* rock-salt LiBr (Fm$\bar{3}$m), P = 0.5 GPa: GW (G₀W₀@PBE) theoretical E$_g$ 7.2 eV [expt.: LiBr (Fm-3m) at ambient pressure: band gap 7.6 eV]